When the Co-Pt-Ni compound Co2PtNi3 (space group R-3m) is calculated with PBEsol, the calculated energy gap is 0.00 eV.
We ran DD-r2SCANH on a neutral Sb vacancy in Ba2AgSbO6 (space group I4/m) (simulation box of 50 atoms) (remark: doubtful) and found that its calculated widest gap in the density of states around EF is 0.849 eV.
We ran HSE06 on a neutral Te vacancy (site 3 of 4) in ordered ZnSe0.5Te0.5 (space group P3m1) (simulation box of 48 atoms) and found that its calculated widest gap in the density of states around EF is 1.323 eV and its calculated occupied-unoccupied gap is 1.323 eV. Experiment gives undoped ZnSe0.5Te0.5 (alloy, F-43m) a band gap of 2.3 eV.
When a (10-10)-oriented surface of magnesium copper aluminum germanide (Mg3CuAl3Ge2) (space group P-62m) (17.4 Å slab) is calculated with r²SCAN, the vacuum work function is 3.91 eV.
When a S atom occupying a F lattice site (site 1 of 3) in NiBF5 (space group C2/c) (1 in every 20 substituted) is calculated with r²SCAN (remark: not the ground state), the lattice constant a is 7.438 Å, the b-axis length is 7.319 Å, the cell parameter along the c axis is 7.334 Å, the mean dopant–neighbour distance over the 2 closest atoms is 2.178 Å and the relative change in mean atomic volume is 6.598 %.
We ran SevenNet-l3i5 (machine-learned potential) on Bi substituting for Sn in LaRhSn (space group P31m) (1 in 9) and found that its substitution energy is 0.20 eV.
When the (001) surface of Au6Cu5In (space group P2/m) (19.9 Å film) is calculated with HSE06 (remark: doubtful: it includes the strain energy of another functional's geometry), the γ_surf is 1.10 J/m2.
When the (11-20) surface of SrTe (space group P63/mmc) (11.5 Å film) is calculated with r²SCAN, the E_vac − E_CBM is 2.54 eV. Measurements on SrTe (Fm-3m) find an electron affinity of 2.4 eV (temperature dependence of conductivity and thermionic emission).
We ran HSE06 on a Re atom occupying a vanadium lattice site in A15 V3Sn (1 in every 24 substituted) and found that its N(E) within ~0.4 eV of EF is 0.749 states/eV per atom.
When the rock-salt TaC(001) surface (space group Fm-3m) (6.7 Å slab) is calculated with r²SCAN, the average nearest-neighbour interatomic distance is 2.161 Å, the z_max − z_min of the slab's atomic positions is 4.644 Å and the closest atom–atom distance is 2.080 Å.
We ran r²SCAN on a Ru atom occupying a Zr lattice site in AlB2-type ZrB2 (1 in every 8 substituted) and found that its lattice constant a is 3.147 Å, its cell parameter along the c axis is 3.517 Å, its mean dopant–neighbour distance over the 12 closest atoms is 2.514 Å and its relative change in mean atomic volume is -2.216 %.
We ran HISS on a Se atom occupying a S lattice site (site 1 of 2) in Zn7S2Te5 (space group R3m) (25% Se doping) and found that its calculated widest gap in the density of states around EF is 1.697 eV and its calculated occupied-unoccupied gap is 1.697 eV.